HSE06 hybrid DFT run on AuBa2P in Fm-3m, (111) biaxial strain, ε = +0.75% finished: theoretical direct gap Eg,dir = 1.311 eV
r2SCAN meta-GGA run on ZrMgN2 in R-3m, (0001) biaxial strain, ε = -1% finished: theoretical direct gap Eg,dir = 2.375 eV
DFT (PBEsol) run on BiYNa2Te4 in P2/m, (100) biaxial strain, ε = -2% finished: theoretical direct gap Eg,dir = 1.439 eV
HSE06 hybrid DFT run on SnCdAg2S4 in I-42m finished: theoretical direct gap Eg,dir = 1.338 eV
HSE06+D3(BJ) run on PtSnZr2Se8 in P3m1, (0001) biaxial strain, ε = +2% finished: theoretical direct gap Eg,dir = 0.974 eV, strain energy = 8.674 meV atom⁻¹, half-trace of the in-plane stress tensor (compression negative) = 2.940 GPa
HSE06 hybrid DFT run on Al2In3Sb2As3 in R3m, +1% uniaxial strain parallel to [1-100] finished: theoretical direct gap Eg,dir = 0.184 eV, strain energy = 0.814 meV atom⁻¹, σ (uniaxial, tension positive) = 0.884 GPa
DFT (PBEsol) run on Al4CdAs4S in R3m, (10-10) biaxial strain, ε = +0.5% finished: theoretical direct gap Eg,dir = 1.371 eV
sX-LDA run on MoBr6 in R-3 finished: theoretical direct gap Eg,dir = 0.500 eV
r2SCAN meta-GGA run on Na2YGaS4 in I-4 finished: theoretical direct gap Eg,dir = 3.399 eV
optB86b-vdW run on InNaO2 in R3m finished: theoretical direct gap Eg,dir = 1.893 eV [experiment: InNaO2 (R-3m): optical gap 3.85 eV (from a Tauc plot, at an unstated temperature, by diffuse reflectance, on a powder)]
HSE12s run on SnLiBr3 in P21/m, +1.12% shear, axes [100] and [010] finished: theoretical direct gap Eg,dir = 3.505 eV
vdW-DF-cx run on rhombohedral TiBaO3, P = 4 GPa finished: theoretical direct gap Eg,dir = 2.253 eV [experiment: TiBaO3 (tetragonal, P4mm) at ambient pressure: smallest direct gap 3.13 eV (single crystal, 298 K, from k^2 extrapolation, optical absorption edge)]
HISS run on Zn4CdSeTe4 in R3m, (10-10) biaxial strain, ε = +2.4% finished: theoretical direct gap Eg,dir = 1.378 eV, strain energy = 9.426 meV atom⁻¹, half-trace of the in-plane stress tensor (compression negative) = 2.164 GPa
evGW0@r2SCAN run on NaIrSe2 in R3m, on the lattice of NaIrS2 finished: theoretical direct gap Eg,dir = 1.474 eV
HSE06+D3 run on γ-GaSe, +0.8% uniaxial strain parallel to [1-100] finished: theoretical direct gap Eg,dir = 1.823 eV [experiment: unstrained GaSe (R3m): band gap 2.0 eV]
revPBE0 run on Ga2Ru in Fddd finished: theoretical direct gap Eg,dir = 2.128 eV
HSEsol run on C54 Al2Ru, (100) biaxial strain, ε = +1% finished: theoretical direct gap Eg,dir = 1.738 eV, strain energy = 3.455 meV atom⁻¹, half-trace of the in-plane stress tensor (compression negative) = 4.245 GPa
HLE16 run on Al2Ga2As3Sb in Fmm2 finished: theoretical direct gap Eg,dir = 1.059 eV
PBE0 run on RbHS in I4mm, in the unit cell of CsHS finished: theoretical direct gap Eg,dir = 4.413 eV
DD-PBE0 run on ordered ZnS0.2Te0.8 in I-4 finished: theoretical direct gap Eg,dir = 2.125 eV
DD-r2SCANH run on NbAlO4 in P21212 finished: theoretical direct gap Eg,dir = 4.727 eV
DFT-LDA run on ordered LiCl0.5I0.5 in I-42d finished: theoretical direct gap Eg,dir = 4.476 eV
r2SCAN50 run on KGeSb in R3m finished: theoretical direct gap Eg,dir = 2.657 eV
GLLB-SC run on ordered AlP0.5As0.5 in P-4m2, (110) biaxial strain, ε = -2% finished: theoretical direct gap Eg,dir = 2.301 eV